First-principles data

Formula; Space group; System; Functional; Remark; Theoretical band gap [eV]; measured
Bi3SbI12; R3, #146; -; HSE; -; 2.78; -
BaS; P63/mmc; (11-20) surface, 10.9 Å film; HSE06@PBE; -; 2.79; bulk BaS (Fm-3m): band gap = 3.88 eV
rutile GeO2; P42/mnm; (001) surface, 7.2 Å film; GGA-PBEsol; -; 0.62; bulk GeO2 (rutile, P42/mnm): band gap = 4.6 eV
CdZn2O3; Cmc2_1, #36; -; HSE06@PBE; -; 1.76; -
t-zirconia; -; (100) facet, 7.2 Å thick layer; GGA-PBE; -; 3.27; bulk ZrO2 (tetragonal, P42/nmc): band gap = 5.8 eV
PdPb2Sn2; P2/c, #13; (100) facet, 18.1 Å thick layer; GGA-PBEsol; -; 0.00; -
ScAl2InN4; Pmmm, #47; -; B3LYP; -; 3.55; -
In2S3 (indium sulfide); R-3c, #167; -; HSE06@PBE; -; 1.68; In2S3 (β, I41/amd): band gap = 2.0 eV
I-gold(I) bromide; I4_1/amd, #141; -; HSE06+D3(BJ)-ATM; -; 2.53; -
GaAlN2; P3m1, #156; (11-20) facet, 9.4 Å thick layer; HSE06@PBE; -; 3.64; -
In3P2As; Pm, #6; -; DFT-LDA; doubtful: the gap is so narrow that the bands may be crossed or inverted; 0.05; -
Ga2Al2SiO8; C2/m; -; DFT-LDA; -; 3.12; -
Cs2RbI3; I4/mmm, #139; (110) facet, 3.8 Å thick layer; HSE06@PBE; -; 4.72; -
MnP-type palladium monogermanide; -; (001) facet, 12.4 Å thick layer; DFT-LDA; -; 0.00; -
NaBiS2; R-3m; (11-20) surface, 6.1 Å film; HSE; -; 1.01; NaBiS2 (alloy, Fm-3m): band gap = 1.4 eV (nanostructure, optical absorption)
YAl3N4; Cm, #8; -; GGA-PBEsol; -; 2.41; -
LiAg2Cd; Fm-3m, #225; (110) facet, 9.4 Å thick layer; PBE+D3; -; 0.00; -
WVS4; C2/m, #12; freestanding sheet, thickness of 4 layers; PBE+D3(BJ); -; 0.00; -
zinc-blende SiGe; F-43m, #216; -; DFT-LDA; -; 0.49; Si0.5Ge0.5 (alloy, amorphous): optical gap = 1.43 eV (film, hydrogenated a-Si,Ge:H, about 50 at.% Ge, magnetron sputtered, Tauc plot)
SnGeO4; Pmn21; -; optB88-vdW; -; 0.81; -
TaMo4; Fmmm, #69; (010) facet, 9.1 Å thick layer; PW91; -; 0.00; -
Ba3B6SnGeO16; P1, #1; -; HSE; -; 5.26; -
Ni2Ga2S4BrCl3; -; freestanding sheet; GGA-PBEsol; -; 0.00; -
InSbSeTe2; R3m, #160; -; r²SCAN+D3(BJ); -; 0.39; -
NaBa2ReO6; Fm-3m, #225; -; HSE06@PBE; -; 3.53; -
MgCdTe2; P3m1, #156; (11-20) facet, 6.9 Å thick layer; GGA-PBEsol; -; 2.18; -
Ge4SSe3; -; freestanding sheet; HSE; -; 1.37; -
Al2CS; R3m, #160; (11-20) facet, 5.2 Å thick layer; HSE; doubtful: the step to a band edge, which was taken from another method's bands, may not hold here; 0.72; -
Be (beryllium); P6_3/mmc, #194; -; PW91; -; 0.00; band gap = 0 eV (a metal, no gap)
WN (tungsten mononitride); P6_3mc, #186; -; GGA-PBEsol; -; 0.00; -
Mg6TeSeO12; R-3, #148; -; GGA-PBEsol; doubtful; 2.61; -
Ti2SiGe; Pmn2_1, #31; (100) facet, 5.5 Å thick layer; DFT-LDA; -; 0.00; -